Computed values

When Ba₃As₂P (space group P6̄2m, No. 189) is calculated with DFT-PBEsol (remark: without LO-TO splitting), the ω_max(Γ) is 416 cm^-1.
We ran WC on WRuCoSi3 (space group Pmm2) (remark: doubtful: it includes the strain energy of another functional's geometry) and found that its E_form is -0.28 eV per atom.
When Fe₂TeSeS₂ (space group Pm, No. 6) (at p = 4 GPa) is calculated with DFT-r2SCAN, the longest Se–neighbour distance in the first coordination sphere is 2.551 Å and the volumetric change is -3.092 %.
We ran PET-OMAD-S (machine-learned potential) on chalcopyrite AgGaSe₂ and found that its average volume per atom is 24.3 Å^3/atom. In the lab, it shows a volume of 24.42 Å³/atom (diffraction).